First-principles data

MS-B86bl run on In5AlAs6 in C2, monoclinic, neutral vacancy on the In sublattice (site 1 of 5), 36-atom supercell, elemental reference states (remark: doubtful: it includes the strain energy of another functional's geometry) finished: formation energy = 3.3 eV
TASK run on Rb2VF2Br4 in I4/mmm, tetragonal finished: net magnetic moment = 0.1 μB per atom
DFT-r2SCAN run on Mg2PbS3 in P-3m1, trigonal, (11-20) surface, d_slab = 7.6 Å finished: surface energy = 0.6 J/m²
LDA (VWN) run on Pt8Cu in I4/mmm, tetragonal finished: density of states within about 0.4 eV of the Fermi level = 1.303 states/eV per atom
DFT-PBEsol run on Li2CoCrO4 in P2/m, monoclinic, Co-site Fe, 1 in every 8 substituted finished: lattice constant a = 4.919 Å, lattice constant b = 2.828 Å, lattice constant c = 5.015 Å, mean distance from the doped site to its 6 nearest neighbours = 2.035 Å, change in volume per atom = 0.663 %
DFT-r2SCAN run on HfRh6Sb in P4/mmm, tetragonal, Rh-site Cu (site 2 of 2), 1 in every 24 substituted finished: lattice constant a = 5.524 Å, lattice constant c = 3.940 Å, mean distance from the doped site to its 12 nearest neighbours = 2.765 Å, change in volume per atom = -0.254 %
PET-OMAD-S (machine-learned potential) run on Lu2HfIn5 in Cmmm, orthorhombic finished: formation energy = -0.3 eV per atom
RS-DDH run on Mg2PN3 in Cmc21, orthorhombic, Mg-site Ag, 1 in every 16 substituted finished: calculated widest gap near the Fermi level = 3.420 eV, calculated gap between filled and empty levels = 1.657 eV, net spin moment of the cell = 1 μB, largest spin moment on one atom = 0.297 μB [expt.: undoped Mg2PN3 (Cmc21): band gap = 5.0 eV (powder, diffuse reflectance)]